First-principles data

PW91 predicts that wurtzite GaN (P63mc) has a volume of 11.9 Å3/atom. When GaN (P63mc) is measured, the volume is 11.52 Å³/atom (diffraction).
PBE predicts that C$_{8}$PbSi$_{7}$ (P3m1) (remark: doubtful: the gap is so narrow that the bands may be inverted) has a directionally averaged hole effective mass (harmonic mean) of 0.632 mₑ.
PBEsol gives ordered GaP$_{0.6}$As$_{0.4}$ (R3m) ([0001] axis strained uniaxially by -0.5%) a mean transverse normal strain of 0.093 %.
PET-OMat-S+D3(BJ) (machine-learned potential) predicts that B$_{4}$N$_{3}$P (Imm2) has a volume of 10.6 Å3/atom.
PBE gives GeMgSb$_{2}$ (Pna2$_{1}$) a calculated VBM–CBM gap of 0.24 eV.
PET-MAD-S 1.6 (machine-learned potential) predicts that InGa2ScN4 (P3m1) has a volume of 13.2 Å3/atom.
GFN1-xTB (tight binding) predicts that Al$_{2}$BInP$_{4}$ (P3m1) ([0001] axis strained uniaxially by +1.5%) has a volume of 20.4 Å3/atom.
LDA gives wurtzite cadmium sulfide a volume of 23.7 Å3/atom. In the lab, it shows a volume of 25.12 Å³/atom (diffraction).